Simulation summary

Compound; Symmetry; Case; measured; Theory; Remark; Result
TiCrCN; R3m; -; -; DFT (PBEsol); not the ground state; volume 8.9 Å³/atom
SrHfZn₂ intermetallic; P4/mmm; (110)-oriented surface, film 9.8 angstroms in thickness; -; DFT (PBE); -; surface energy 0.75 J/m2
L10 NiPd; -; -; -; DFT (PBEsol); -; bulk modulus 210 GPa
NbW₂Mo₃S₆Se₆; P-62m; -; -; rev-vdW-DF2; doubtful; density of states within about 0.4 eV of the Fermi level 0.197 states/eV per atom
(100)-oriented Al₂CO surface; Ima2; film 7.9 angstroms in thickness; -; PBEsol+D3(BJ); -; ionization energy 4.85 eV
ZrNbCN; R3m; -; -; DFT (PBE); -; "density of states within about 0.2 eV of the Fermi level 0.327 states/eV per atom; mean Fermi velocity 6.767 10⁵ m/s"
tantalum tungsten silicide TaW₂Si₆; C2/m; hafnium substituting for tantalum, on 1 of 5 sublattice sites; -; r²SCAN+D3(BJ)-ATM; -; substitution energy 0.44 eV
RhSb₂Se₈; P-1; -; -; r2SCAN meta-GGA; -; density of states within about 0.4 eV of the Fermi level 0.313 states/eV per atom
tantalum niobium phosphide Ta₂NbP₃; -; (10-10)-cut slab, approximately 10 Å in thickness, {11-20}-oriented with respect to the parent hexagonal axes; -; optB86b-vdW; -; work function 4.39 eV
aluminum indium oxide AlInO₃; R3c; -; -; SevenNet-l3i5+D3(BJ) (machine-learned potential); -; bulk modulus 174 GPa
(111)-oriented cubic Li₂S surface; -; film 13.2 angstroms in thickness; -; PW91; doubtful: it includes the strain energy of another functional's geometry; surface energy 0.34 J/m2
(100)-oriented BaNi₂PAs surface; I4mm; film 5.9 angstroms in thickness; -; DFT-LDA; -; work function 3.25 eV
cobalt nickel silicide CoNi₄Si₁₀; Immm; copper substituting for nickel (site 1 of 2), with 12.5% copper; -; DFT (PBE); -; "lattice constant a 3.844 Å; lattice constant b 5.448 Å; lattice constant c 19.21 Å; mean distance from the doped site to its 8 nearest neighbours 2.404 Å; change in volume per atom 1.256 %"
B3 AlSb; -; -; volume 28.86 Å³/atom (diffraction); DFT (PBE); -; volume 30.2 Å³/atom
IrRh₅ intermetallic; -; (100)-cut slab, approx. thickness: 13 Å, orientation: {111} (parent cubic basis), substitution: Cu for outermost Rh; -; DFT (PBE); -; "mean distance to the nearest neighbour 2.647 Å; height between the outermost atoms 10.85 Å; distance from a replaced site to the nearest atom of the rest of the film 2.623 Å"
(110)-oriented tetragonal SiS₂ surface; -; film 8.0 angstroms in thickness; -; DFT (PBEsol); -; electron affinity 4.43 eV